{"formula": "VS2", "sg": "P-3m1", "case": "+2.4% biaxial strain in the (0001) plane", "xc": "LDA", "DOS at E_F [states/eV per atom]": 0.851, "Fermi-surface average of v_F [10⁵ m/s]": 2.939, "mean in-plane stress (negative in compression) [GPa]": 5.222}
{"formula": "Cu3TaAs2I2", "sg": "Cmm2", "case": "-0.75% biaxial strain in the (010) plane", "xc": "r2SCAN", "reciprocal of the direction-averaged inverse hole effective mass [m₀]": 0.435}
{"formula": "Hf2N5Ti2V", "sg": "R3m", "xc": "PBE", "formation energy [eV atom⁻¹]": -1.56}
{"formula": "Hg2La", "sg": "P6/mmm", "xc": "r2SCAN", "near-Fermi-level density of states (DOS, window half-width ≈ 0.2 eV) [states/eV per atom]": 0.742, "Fermi-surface average of v_F [10⁵ m/s]": 5.036}
{"formula": "HgMn2Pb", "sg": "P4/mmm", "xc": "PBE", "remark": "not the ground state", "magnetic moment [Bohr magnetons per atom]": 1.95}
{"formula": "Ta2O5 (tantalum pentoxide)", "sg": "Pbam", "case": "-3% isotropic strain within the (001) plane", "xc": "SevenNet-l3i5 (machine-learned potential)", "V/N [Å³ per atom]": 17.0, "measured": "unstrained Ta2O5 (Pmmm): volume 12.73 Å³/atom (diffraction)"}
{"formula": "AlMoW", "sg": "I4mm", "xc": "PET-OMat-S (machine-learned potential)", "remark": "without LO-TO splitting", "highest phonon wavenumber at q = 0 (without LO–TO splitting) [1/cm]": 326}
{"formula": "Co5IrTi2", "sg": "Amm2", "xc": "MACE-MPA-0 (machine-learned potential)", "lowest zone-centre optic mode frequency (negative when imaginary) [1/cm]": 91.73}
{"formula": "MnP-type nickel germanide", "case": "-2.4% isotropic strain within the (100) plane", "xc": "PBEsol", "d_max from Ge to its first coordination shell [angstrom]": 2.456, "relative change in the (100) interplanar spacing [%]": 2.917}
{"formula": "N5NbTi2Zr2", "sg": "Immm", "case": "+1.5% isotropic strain within the (100) plane", "xc": "r2SCAN", "lattice parameter a [angstrom]": 3.093, "unit-cell edge length b [angstrom]": 4.508, "c [angstrom]": 15.86, "theoretical density [g cm⁻³]": 6.623, "average nearest-neighbor distance ⟨d_NN⟩ [angstrom]": 2.190, "minimum first-shell coordination distance d_min of Zr [angstrom]": 2.219}
{"formula": "As2HgO6", "sg": "P-31m", "xc": "r2SCAN+rVV10", "remark": "without LO-TO splitting", "highest phonon wavenumber at q = 0 (without LO–TO splitting) [1/cm]": 744}
{"formula": "Al2SeS", "sg": "P-6m2", "xc": "LDA", "reciprocal of the direction-averaged inverse hole effective mass [m₀]": 0.456}
{"formula": "Al3As3Mn6Zr", "sg": "P-6m2", "case": "+4.5% isotropic strain within the (0001) plane", "xc": "PBEsol", "lattice parameter a [angstrom]": 5.223, "c [angstrom]": 8.139, "theoretical density [g cm⁻³]": 6.275, "average nearest-neighbor distance ⟨d_NN⟩ [angstrom]": 2.552, "minimum first-shell coordination distance d_min of As [angstrom]": 2.507, "d_max from As to its first coordination shell [angstrom]": 2.800}
{"formula": "CuGeIn2O6", "sg": "P-6m2", "case": "under 16 GPa", "xc": "PBE", "c [angstrom]": 11.35, "theoretical density [g cm⁻³]": 6.868, "average nearest-neighbor distance ⟨d_NN⟩ [angstrom]": 1.929}
{"formula": "AlGa2N3", "sg": "C2/c", "xc": "PBEsol", "reciprocal of the direction-averaged inverse hole effective mass [m₀]": 0.634}
{"formula": "MoTi", "sg": "Cmmm", "xc": "LDA", "formation energy [eV atom⁻¹]": -0.12}
{"formula": "CrPS4 (chromium thiophosphate)", "case": "two-dimensional (2D) nanosheet, in-plane strain: +1%, biaxial", "xc": "PBE", "largest atomic spin magnetic moment [μB]": 3.144}
{"formula": "O4RuW", "sg": "Cmmm", "case": "+2.4% isotropic strain within the (001) plane", "xc": "PBEsol", "near-Fermi-level density of states (DOS, window half-width ≈ 0.2 eV) [states/eV per atom]": 0.458}
{"formula": "BPt4Y", "sg": "P6/mmm", "xc": "PBEsol", "near-Fermi-level density of states (DOS, window half-width ≈ 0.4 eV) [states/eV per atom]": 0.369}
{"formula": "monoclinic BiO3Sr", "xc": "PBEsol", "remark": "doubtful", "reciprocal of the direction-averaged inverse hole effective mass [m₀]": 0.942}
{"formula": "ordered Ge0.25Si0.75O2", "sg": "C2/m", "xc": "PBE", "m_e* [m₀]": 0.48}
{"formula": "COZr2", "sg": "R-3m", "xc": "SevenNet-l3i5 (machine-learned potential)", "elastic stiffness coefficient c44 [GPa]": 73.45, "polycrystalline Poisson's ratio ν (Hill average)": 0.326, "longitudinal sound speed in the polycrystalline material [km s⁻¹]": 6.705, "S-wave velocity of the polycrystalline material [km s⁻¹]": 3.408, "Θ_D (elastic) [K]": 484.8}
{"formula": "AuCu3Ge4", "sg": "P2/m", "xc": "PET-OMat-S (machine-learned potential)", "V/N [Å³ per atom]": 17.0}
{"formula": "Sr2TiRuO6", "sg": "P4/mmm", "xc": "optB88-vdW", "near-Fermi-level density of states (DOS, window half-width ≈ 0.2 eV) [states/eV per atom]": 0.361, "spin polarization ratio near the Fermi energy [%]": 20.57, "largest atomic spin magnetic moment [μB]": 0.451}
{"formula": "ordered Hf0.5Ti0.5N", "sg": "P-6m2", "case": "-1% isotropic strain within the (11-20) plane", "xc": "LDA", "near-Fermi-level density of states (DOS, window half-width ≈ 0.2 eV) [states/eV per atom]": 0.252}
{"formula": "tetragonal zirconia", "case": "-1.5% [001] uniaxial strain", "xc": "PBEsol", "lattice parameter a [angstrom]": 3.593, "c [angstrom]": 5.098, "theoretical density [g cm⁻³]": 6.217, "average nearest-neighbor distance ⟨d_NN⟩ [angstrom]": 2.083, "minimum first-shell coordination distance d_min of O [angstrom]": 2.083, "d_max from O to its first coordination shell [angstrom]": 2.083, "measured": "unstrained ZrO2 (tetragonal, P42/nmc): a = 5.11 Å (face-centred fluorite-type cell), density 6.09 g/cm³ (ceramic, Y2O3-stabilised)"}
{"formula": "Cu (copper)", "sg": "Fm-3m", "xc": "PBE", "near-Fermi-level density of states (DOS, window half-width ≈ 0.2 eV) [states/eV per atom]": 0.306, "Fermi-surface average of v_F [10⁵ m/s]": 10.86, "modulus of rigidity (Hill average) [GPa]": 49.89, "Young's modulus E in the Hill approximation [GPa]": 133.7, "elastic stiffness coefficient c11 [GPa]": 173.4, "elastic stiffness coefficient c12 [GPa]": 121.8, "measured": "shear modulus 45.5 GPa (polycrystal, 291 K, worked, oscillation method), Young's modulus 125 GPa (fcc), C11 168 GPa (single crystal, 300 K), C12 121 GPa (fcc, single crystal)"}
{"formula": "AgCl2Na", "sg": "R-3m", "xc": "PBEsol", "lowest zone-centre optic mode frequency (negative when imaginary) [1/cm]": 86.14}
{"formula": "ordered PbS0.5Se0.5", "sg": "P4/mmm", "case": "+2% [001] uniaxial strain", "xc": "TPSS", "lowest zone-centre optic mode frequency (negative when imaginary) [1/cm]": -48.41}
{"formula": "Li5TaO5", "sg": "C2/m", "case": "+0.75% uniaxial strain along [100]", "xc": "vdW-DF-cx", "V/N [Å³ per atom]": 10.0}
{"formula": "ordered In0.5Ga0.5Se", "sg": "P-6m2", "xc": "PBE+D3(BJ)", "lowest zone-centre optic mode frequency (negative when imaginary) [1/cm]": 18.16}
{"formula": "TlGaPAs", "sg": "Pmm2", "xc": "PBEsol", "lowest zone-centre optic mode frequency (negative when imaginary) [1/cm]": 48.78}